Simulation summary

We ran DFT (PBEsol) on Cd2KRbSb2 [No. 164] (remark: without LO-TO splitting) and found that its highest-frequency Γ mode without LO–TO splitting is 168 1/cm. When B2ClBr5 [No. 6] (under 8 GPa) is calculated with rVV10, the calculated minimum vertical band gap is 2.887 eV. We ran DFT (PBEsol) on Lu4C2SSe [No. 187] (using the Sc4C2SSe cell parameters) and found that its phonon resistivity ρph perpendicular to c at room temperature is 21.51 micro-ohm cm, its ρph(300 K) along c is 68.88 micro-ohm cm, its electron-phonon mass enhancement parameter λ is 0.158 and its electron mean free path at room temperature is 17.01 nm. When TaCeSbO [No. 129] is calculated with TM, the density of electronic states g(E) within roughly 0.2 eV on either side of the Fermi level is 0.933 states/eV per atom, the spin polarization near EF is 90.30 % and the largest local magnetic moment (spin contribution) is 0.646 Bohr magnetons. When cubic CsCdCl3 [Pm-3m] is calculated with GW (G0W0@HSE06), the calculated minimum vertical band gap is 5.065 eV. Measurements on CsCdCl3 (P63/mmc) find an optical gap of 4.75 eV (optical absorption). We ran TPSS on InAu2PdSb2 [No. 115] and found that its density of electronic states g(E) within roughly 0.2 eV on either side of the Fermi level is 0.475 states/eV per atom. When Bi2LaO4Br [No. 123] is calculated with DFT (PBEsol), the lowest optical phonon frequency at Γ (imaginary shown as negative) is 53.00 1/cm, the orientation-averaged phonon thermal conductivity at room temperature is 5.649 W/(m K), the lattice thermal conductivity perpendicular to the c axis at room temperature is 7.928 W/(m K) and the average κL at room temperature (isotopically pure) is 5.665 W/(m K). When Sr2Al2O5 [C2/m] is calculated with rigid-ion Morse (force field), the bulk elastic modulus is 107 GPa. We ran r²SCAN+D3(BJ) on NbHf2Se2Te4 [No. 156] (uniaxial [11-20] strain of +1.5%, laterally clamped) and found that its density of electronic states g(E) within roughly 0.2 eV on either side of the Fermi level is 0.372 states/eV per atom, its strain-induced change in total energy is 1.640 meV/atom and its uniaxial stress σ (positive in tension) is 1.332 GPa. We ran hybrid DFT (HSE06) on Na2CaHfTe4 [P2/m] (at 4 GPa) and found that its atomic volume is 27.6 Å3/atom. When Ti2TaSi3C6 [No. 156] is calculated with DFT (PBEsol), the atomic volume is 11.7 Å3/atom. We ran DFT (PBEsol) on TiSrF6 [No. 225] and found that its ΔEf is -3.64 eV per atom. When AlCuPtIr [No. 216] is calculated with DFT (r2SCAN), the density of electronic states g(E) within roughly 0.2 eV on either side of the Fermi level is 0.336 states/eV per atom, the average Fermi velocity is 6.590 10⁵ m/s, the orientationally averaged unscreened plasma frequency is 5.769 eV and the product of resistivity and electron mean free path, averaged over directions is 11.47 10⁻¹⁶ Ω m². We ran PET-OMat-S (machine-learned potential) on Ge4SSe2Te [Cmmm] and found that its lowest optical phonon frequency at Γ (imaginary shown as negative) is -111.2 1/cm. When Mo4CoNb [No. 65] (using the NbWMo4 cell parameters) is calculated with SevenNet-l3i5 (machine-learned potential) (remark: without LO-TO splitting), the highest-frequency Γ mode without LO–TO splitting is 213 1/cm. When CuZnZr [No. 187] is calculated with DFT (r2SCAN), the density of electronic states g(E) within roughly 0.2 eV on either side of the Fermi level is 0.600 states/eV per atom, the average Fermi velocity is 4.547 10⁵ m/s, the orientationally averaged unscreened plasma frequency is 4.832 eV, the intraband plasma frequency ωp (E ∥ c) is 6.978 eV, the product of resistivity and electron mean free path, averaged over directions is 10.84 10⁻¹⁶ Ω m² and the (ρλ)_ab is 21.04 10⁻¹⁶ Ω m².